Co (space group R-3m) by PBEsol+SOC → net spin moment 1.61 μB/atom [experiment: Co (P63/mmc): saturation moment per atom 1.72 μB (single crystal, Magnetization curves down to 2.4 K)]
aluminum titanium oxide Al2Ti2O7 (space group C2/c, #15) by DD-RSH-CAM → calculated direct band gap 7.253 eV
barium ruthenium oxide Ba3RuO5 (space group Immm, #71) by vdW-DF-C09 → DOS near EF (about ±0.2 eV) 0.410 states/eV per atom, spin polarization P close to the Fermi level -28.34 %, largest local spin magnetic moment μ_spin 0.506 Bohr magnetons
ordered Sn1.5Ge1.5Cl8 (space group P1, #1), +3% uniaxial strain parallel to [100] by r2SCAN+rVV10 → first-shell Ge bond distance (max.) 2.499 angstrom, average transverse strain -0.531 %
Au2In2Sb (space group P-3m1) by PBEsol+D3 (remark: doubtful) → DOS near EF (about ±0.2 eV) 0.382 states/eV per atom
Au2Na4I5Cl (space group C2/m, #12) by r2SCAN (remark: doubtful) → average electron effective mass 0.31 m0
Ce2N2Cl5 (space group Cmmm), at 3 GPa by r2SCAN (remark: doubtful) → DOS near EF (about ±0.2 eV) 0.930 states/eV per atom
carbon dioxide (CO2) (space group R-3m, #166), under an applied pressure of 1 GPa by mTASK → threshold energy for strong absorption (10 per micrometer) 10.21 eV, R(589 nm) 3.215 %, RI at 589 nm 1.437, optical constant k at λ = 589 nm 0.000, RI at 193 nm 1.544, optical constant k at λ = 193 nm 0.000 [experiment: CO2 (cubic) at ambient pressure: refractive index 1.4 (at 589 nm, solid CO2)]
PtMo3S4Te4 (space group P2/m, #10) by rev-vdW-DF2 → atomic volume 24.9 Å3/atom
MgHfPtZn (space group P42/mmc) by PET-OMAD-S (machine-learned potential) → Hill shear modulus 49.51 GPa, E_Hill 131.7 GPa, elastic stiffness constant C11 201.8 GPa, elastic stiffness constant C12 69.61 GPa, elastic stiffness constant C13 113.8 GPa, elastic stiffness constant C33 166.3 GPa
Na2Zn2GeSn (space group P-6m2) by r2SCAN+SOC → atomic volume 21.0 Å3/atom
trigonal barium disilicide (space group P-3m1, #164), biaxially strained by -0.75% in the (11-20) plane by r2SCAN → atomic volume 25.2 Å3/atom [experiment: unstrained BaSi2 (P-3m1): volume 25.20 Å³/atom (diffraction)]
PbMgSSe (space group R3m, #160) by PBEsol (remark: doubtful) → static dielectric constant ε0 39.4
Ga4InPSb4 (space group I-4, #82) by r2SCAN → enthalpy of formation -0.25 eV/atom
CsCl-type YAs (space group Pm-3m) by rMS-RPBEl → atomic volume 23.0 Å3/atom [experiment: YAs (Fm-3m): volume 24.21 Å³/atom (diffraction)]
calcium zirconium tungsten oxide CaZrWO6 (space group P312, #149) by PET-OMat-S (machine-learned potential) → lowest ω_opt(Γ) (< 0 if imaginary) 62.39 1/cm
MoRhNi2 (space group P4/mmm) by r2SCAN+rVV10 → net spin moment 0.26 μB/atom
intermetallic Mn3Al5 (space group Cmmm, #65) by PET-OMat-S (machine-learned potential) → B0 112 GPa
C6H6TlIO2 (space group P-1), on the lattice of C6H6AlIO2 by r2SCAN+D3(BJ) → average electron effective mass 0.96 m0
magnesium lead zinc sulfide Mg2PbZnS4 (space group P3m1, #156) by r2SCAN → atomic volume 24.4 Å3/atom
intermetallic HfCo2Sn (space group P4_2/mmc, #131) by r2SCAN (remark: doubtful: it includes the strain energy of another functional's geometry) → enthalpy of formation -0.22 eV/atom
Rb2TeSeS4 (space group P1, #1) by r2SCAN+D3(BJ)-ATM → atomic volume 30.7 Å3/atom
Pt2K4Te3Se (space group Cm, #8) by r2SCAN → lattice constant a 8.780 angstrom, unit-cell edge length b 10.19 angstrom, length of lattice vector c 7.858 angstrom, density ρ 5.340 g/cm³, avg. NN distance rNN 2.924 angstrom, conventional-cell β 116.9 °
cesium rubidium potassium iodide CsRbK4I6 (space group C2/m, #12) by LDA → enthalpy of formation -2.02 eV/atom
tantalum oxide Ta3O8 (space group Pmma, #51), -1.5% uniaxial strain parallel to [010] by HSE06 → calculated band gap Eg 0.00 eV
Bi4Te3 (space group R-3m) by LDA (remark: doubtful: it includes the strain energy of another functional's geometry) → enthalpy of formation -0.15 eV/atom
Ca2Au4GaGe3 (space group P-4m2), +1% uniaxial strain along [001] by PBEsol → atomic volume 20.2 Å3/atom
intermetallic UCoAl (space group P-62m, #189), biaxially strained by +2.25% in the (0001) plane by r2SCAN (remark: doubtful: a reported test of magnetic order or of stability may not show what is said of it) → net spin moment 0.51 μB/atom
intermetallic PuOs2Sn2 (space group I4/mmm, #139) by rVV10+SOC → net spin moment 0.97 μB/atom
Ni2ZrSnO6 (space group R3), spins ferromagnetic by optB88-vdW → largest local spin magnetic moment μ_spin 1.560 Bohr magnetons
CaCsSbCl6 (space group P312, #149), biaxially strained by +0.5% in the (0001) plane by optB88-vdW → atomic volume 35.0 Å3/atom
HoSb2O4Cl (space group P4/mmm, #123) by BLYP+U → net spin moment 0.50 μB/atom